Calculated properties

CuAlSn2O6 in R3, no. 146 by SevenNet-0 (machine-learned potential) -> cell volume per atom 11 Å³ per atom
Ti3Si3Mo2Ru4 in I4/mmm, no. 139 by rVV10 (remark: doubtful: it includes the strain energy of another functional's geometry) -> ΔE_f -0.5 eV atom⁻¹
Sr2V2O7 in C2/m, no. 12 by r²SCAN -> mean nearest-neighbour (NN) distance of strontium for a coordination number of 6 2.510 Å
CaCdO2 in P4/mmm by GW (G0W0@r²SCAN) -> calculated minimum direct band gap 2.685 eV; vs observed: Cd0.5Ca0.5O (alloy, Fm-3m): optical gap 2.83 eV
AlB2-type BaGa2 in P6/mmm, no. 191 by rev-vdW-DF2 -> cell volume per atom 29 Å³ per atom
Pd3Cu in P4/mmm by HSE -> D(E) averaged from about 0.4 eV below to about 0.4 eV above E_F 0.775 states/eV per atom, highest phonon frequency at q = 0 for the cell used in the calculation 225.2 cm⁻¹
ZrCu2Ga in Fm-3m, no. 225, -1.5% [111] uniaxial strain by SevenNet-0 (machine-learned potential) -> energy relative to the unstrained structure 0.018 meV per atom, uniaxial stress (tension positive) -0.070 GPa
Cs5HF4 in C2/m, no. 12 by SevenNet-l3i5 (machine-learned potential) -> Hill-averaged shear modulus G_H 8.70 GPa, polycrystalline Young's modulus (Hill) 21.89 GPa, ν_H 0.257, longitudinal wave speed c_L in a polycrystal 2.530 km s⁻¹, polycrystalline shear wave velocity 1.446 km s⁻¹, Debye temperature from elastic wave velocities 154.7 K
HgZn4S4Se in Imm2 by r²SCAN -> D_calc 5.204 g cm⁻³, nearest-neighbor distance averaged over all atoms 2.375 Å, a-axis lattice constant 3.907 Å, unit cell dimension b 3.907 Å, length of lattice vector c 27.98 Å, mean Hg-site bond distance (CN = 4) 2.549 Å
Sc5AlN6 in Cmmm, no. 65 by GGA-PBEsol -> lowest optical phonon frequency at Γ (imaginary shown as negative) 68.51 cm⁻¹
Mg3TaIr4 in P4/mmm, no. 123 by GGA-PBEsol (remark: without LO-TO splitting) -> highest-frequency Γ mode without LO–TO splitting 364 cm⁻¹
ordered Hf0.5Zr0.5O2 in Cmmm, no. 65, P = 12 GPa by GLLB-SC -> calculated E_gap 6.9 eV
ordered InP0.25Sb0.75 in R3m, no. 160 by GGA-PBEsol -> cell volume per atom 32 Å³ per atom
Hf4NiGe in I422 by MS-PBEl (remark: doubtful: it includes the strain energy of another functional's geometry) -> ΔE_f -0.5 eV atom⁻¹
NbMo7 in Im-3m, no. 229 by GGA-PBEsol -> cell volume per atom 16 Å³ per atom
AgZn3InTe5 in P1, no. 1 by TASK -> electron band mass 0.16 m₀